First-principles data

Crystal & Space group & Case & measured & Theory & Remark & Result \\
\hline
Hf4NbS8Te2 & P3m1 & -1% uniaxial deformation along [11-20] & - & r²SCAN+rVV10 & - & unit-cell edge length a 3.633 Å; cell parameter along the c axis 30.60 Å; ρ_calc 6.297 g/cm³; ⟨d_NN⟩ 2.567 Å; shortest Te–neighbor distance in the first coordination shell 2.821 Å; distance from tellurium to the furthest atom in its first coordination sphere 2.870 Å \\
MnGa2 & P4/mmm & - & - & r2SCAN & - & electronic DOS in a window of about ±0.2 eV centered on the Fermi energy 0.392 states/eV per atom; average band velocity magnitude at E_F 6.299 10⁵ m/s; electron spin polarization in an energy window around E_F -8.84 %; highest spin moment of any atom 2.479 μB \\
Ti4AlSn & P-6m2 & - & - & SevenNet-0 (machine-learned potential) & - & formation energy from the elements -0.36 eV per atom \\
Sn2TiO4 & P42/mbc & - & a = 8.492, c = 5.923 Å (X-ray diffraction) & r2SCAN & - & unit-cell edge length a 8.539 Å; cell parameter along the c axis 5.934 Å; ρ_calc 5.361 g/cm³; ⟨d_NN⟩ 2.014 Å; shortest Ti–neighbor distance in the first coordination shell 1.975 Å; distance from titanium to the furthest atom in its first coordination sphere 1.984 Å \\
Cs2LiYI6 & Fm-3m & -1% uniaxial strain along [110] & - & MS-PBEl & - & E(ε) − E(0) 0.214 meV per atom; uniaxial normal stress (compression negative) -0.147 GPa \\
MgErCu2 & Fm-3m & - & - & PBEsol & not the ground state; doubtful & formation energy from the elements -0.10 eV per atom \\
CsMg2Cu2As3 & Pmmm & at 1 GPa & - & r2SCAN & - & electronic DOS in a window of about ±0.2 eV centered on the Fermi energy 0.458 states/eV per atom \\
ordered Al0.5Ga0.5Te & Cm & biaxially strained by -3% in the (001) plane & - & HSE06+D3 & - & volume per atom 29.9 Å^3/atom \\
Pb5Bi2OSe & P4/mmm & - & - & r2SCAN & - & formation energy from the elements -0.31 eV per atom \\
RnF3 & P2_1/c & in the unit cell of XeF3 & - & rVV10 & - & electron effective mass 1.28 m0 \\
Co4PtPd2Ni3 & P4mm & under an applied pressure of 20 GPa & - & HSE06 & - & calculated band gap 0.00 eV \\
La4IrO7 & C2/m & under uniaxial strain of -4.5% in the [010] direction, other dimensions fixed & - & r2SCAN & - & ⟨d_NN⟩ 2.191 Å; shortest O–neighbor distance in the first coordination shell 1.885 Å; distance from oxygen to the furthest atom in its first coordination sphere 2.509 Å \\
Be2STe & I-42d & - & - & HSE06 & doubtful & electron effective mass 0.33 m0 \\
Ti2FeAuCo2Al2 & P-4m2 & biaxially strained by +1.5% in the (001) plane & - & AM05 & - & net magnetization 0.00 μB per atom \\
Cs2AgBiBr6 & Fm-3m & +1.2% biaxial strain in the (001) plane & unstrained Cs2AgBiBr6 (cubic double perovskite, Fm-3m): band gap = 2.05 eV (powder, UV-Vis absorption) & HSE06@PBE & - & calculated band gap 1.98 eV \\
Hg7Se5Te2 & R3m & - & - & MACE-MPA-0 (machine-learned potential) & - & frequency of the lowest Γ-point optical mode (negative values denote imaginary frequencies) 14.51 cm⁻¹ \\
BaAgCuSe2 & Cmme & - & - & PBEsol & doubtful & mean high-frequency relative permittivity 9.278; direction-averaged n(0) 3.046 \\
NaSbTe2 & C2/c & - & - & LDA & - & shear modulus (VRH average) 13.52 GPa; Young's modulus (Voigt–Reuss–Hill average) 35.05 GPa; Poisson's ratio (Voigt–Reuss–Hill average) 0.296; longitudinal sound speed in the polycrystalline material 2.878 km/s; polycrystalline transverse sound velocity 1.548 km/s; Θ_D (elastic) 166.6 K \\
Mg3NbAu4 & P4/mmm & - & - & LDA & - & electronic DOS in a window of about ±0.2 eV centered on the Fermi energy 0.414 states/eV per atom \\
CClN & I4mm & under an applied pressure of 3 GPa & CClN (Pmmn) at ambient pressure: volume = 21.63 Å³/atom (diffraction) & PET-OMat-S+D3(BJ) (machine-learned potential) & - & volume per atom 18.4 Å^3/atom \\
RhAg6 & I4/mmm & - & - & PBEsol & - & formation energy from the elements 0.10 eV per atom \\
alpha-GeSe & Pnma & under an applied pressure of 2 GPa & GeSe (Pnma) at ambient pressure: smallest direct gap = 1.15 eV (single crystal, room-temperature absorption) & N12 & - & calculated lowest direct bandgap 0.784 eV \\
Hf3SnSe8 & R-3m & - & - & r²SCAN+D3(BJ) & - & formation energy from the elements -1.24 eV per atom \\
CuAg3Al3 & R3m & - & - & PET-OMat-S (machine-learned potential) & without LO-TO splitting & highest Γ-point phonon frequency 299 cm⁻¹ \\